{"compound": "CsKBr2", "space_group": "No. 166", "method": "hybrid DFT (HSE06)", "calculated band gap [eV]": 5.40}
{"compound": "Au3Zn", "space_group": "No. 65", "method": "DFT (PBEsol)", "calculated band gap [eV]": 0.00}
{"compound": "Cd7Se2Te5", "space_group": "No. 12", "experiment": "Cd7Se2Te5 (alloy, F-43m): band gap = 1.39 eV (film, 295 K, band-edge)", "method": "hybrid DFT (HSE06)", "calculated band gap [eV]": 0.00}
{"compound": "Sc3SiTe2", "space_group": "No. 12", "method": "DFT (r2SCAN)", "calculated band gap [eV]": 0.00}
{"compound": "In4AlAs5", "space_group": "No. 160", "method": "hybrid DFT (HSE06)", "calculated band gap [eV]": 0.71}
{"compound": "TcPd2PtO6", "space_group": "Cmmm", "method": "r2SCAN+rVV10", "calculated band gap [eV]": 0.00}
{"compound": "LiMgPdSn", "space_group": "F-43m", "method": "DFT (r2SCAN)", "calculated band gap [eV]": 0.00}
{"compound": "Cu4Ni2Sn3Sb3", "space_group": "No. 155", "system": "under biaxial strain of +2% in the (11-20) plane", "method": "MGGAC", "calculated band gap [eV]": 0.00}
{"compound": "Ti4Cr", "space_group": "No. 87", "system": "under biaxial strain of -3% in the (001) plane", "method": "DFT (r2SCAN)", "calculated band gap [eV]": 0.00}
{"compound": "Zn2GeSiSb3P", "space_group": "No. 1", "system": "using the Zn2GeSiSb3As cell parameters", "method": "optB88-vdW", "remark": "doubtful: the gap is so narrow that the bands may be crossed or inverted", "calculated band gap [eV]": 0.14}
{"compound": "Cs4Pt2S2TeSe", "space_group": "No. 8", "system": "pressure: 4 GPa", "method": "hybrid DFT (HSE06)", "calculated band gap [eV]": 2.07}
{"compound": "W2TiMoS8", "space_group": "P3m1", "method": "rVV10", "calculated band gap [eV]": 0.00}